Computed values

VAl3Fe6Si2 (Cmmm), under uniaxial strain of +1.6% in the [001] direction, other dimensions fixed | PBEsol | frequency of the lowest Γ-point optical mode (negative values denote imaginary frequencies) 185.0 1/cm
Cu4HgHf (F-43m) | WC | mean atomic volume 13.6 Å3/atom
InRbBr3 (Imm2) | PET-OMat-S+D3(BJ) (machine-learned potential) | Debye temperature from elastic constants 94.19 K
ordered InP0.4As0.6 (I-4m2) | LDA | calculated band-gap energy 0.00 eV [experiment: InP0.4As0.6 (alloy, F-43m): band gap 0.79 eV (film, 77 K, photoluminescence)]